DFT results

r2SCAN gives MgIrZn2O6 (space group R3) (at 10 GPa) a lattice constant a of 5.100 Å, a lattice constant c of 13.25 Å, a density of 7.398 g/cm³, a mean distance to the nearest neighbour of 1.933 Å, a shortest distance from Ir to its first shell of neighbours of 1.919 Å and a longest distance from Ir to its first shell of neighbours of 1.930 Å.
r2SCAN gives Ba4SnGeBi4 (space group Cm) (+1.2% biaxial strain in the (010) plane) a lattice constant a of 13.36 Å, a lattice constant b of 4.683 Å, a lattice constant c of 13.60 Å, a density of 6.649 g/cm³, a mean distance to the nearest neighbour of 3.133 Å and a shortest distance from Bi to its first shell of neighbours of 2.819 Å.
PBEsol gives ordered HgTe0.5S0.5 (space group P1, No. 1) (+3.6% uniaxial strain along [100]) a lattice constant a of 4.553 Å, a lattice constant b of 7.413 Å, a lattice constant c of 10.49 Å, a density of 8.535 g/cm³, a mean distance to the nearest neighbour of 2.536 Å and a shortest distance from Hg to its first shell of neighbours of 2.413 Å.
Experiment gives unstrained InSe (P63/mmc) a = 4, c = 16.62 Å (powder, X-ray diffraction). Experiment gives unstrained InSe (hexagonal, P63/mmc) a density of 5.55 g/cm³. r2SCAN+D3(BJ) predicts that beta-indium monoselenide (+2% biaxial strain in the (0001) plane) has a lattice constant a of 4.101 Å, a lattice constant c of 16.73 Å, a density of 5.282 g/cm³, a mean distance to the nearest neighbour of 2.664 Å, a shortest distance from In to its first shell of neighbours of 2.664 Å and a longest distance from In to its first shell of neighbours of 2.791 Å.
r2SCAN predicts that Te2SeSO8 (space group Cm, No. 8) (-0.5% uniaxial strain along [010]) has a lattice constant a of 13.03 Å, a lattice constant b of 6.627 Å, a lattice constant c of 4.441 Å, a density of 4.503 g/cm³, a mean distance to the nearest neighbour of 1.718 Å and a shortest distance from O to its first shell of neighbours of 1.513 Å.
PBEsol gives La2MnZnAs2O2 (space group P-4m2, No. 115) a lattice constant a of 4.042 Å, a lattice constant c of 8.919 Å, a density of 6.607 g/cm³ and a mean distance to the nearest neighbour of 2.437 Å.
r2SCAN gives Hf4ZrTi3O4 (space group Cm, No. 8) a lattice constant a of 10.10 Å, a lattice constant b of 6.256 Å, a lattice constant c of 7.375 Å, a density of 9.862 g/cm³, a mean distance to the nearest neighbour of 2.219 Å and a β of the conventional cell of 132.9 °.
In experiments on C6H11AuCl2S3 (P212121), a = 8.44, b = 9.092, c = 14.985 Å (173 K, diffraction, on the paper's own axes). HSE06+D3 predicts that C6H11AuCl2S3 (space group P212121, No. 19) has a lattice constant a of 8.383 Å, a lattice constant b of 9.187 Å, a lattice constant c of 15.03 Å, a density of 2.566 g/cm³, a mean distance to the nearest neighbour of 1.336 Å and a shortest distance from H to its first shell of neighbours of 1.089 Å.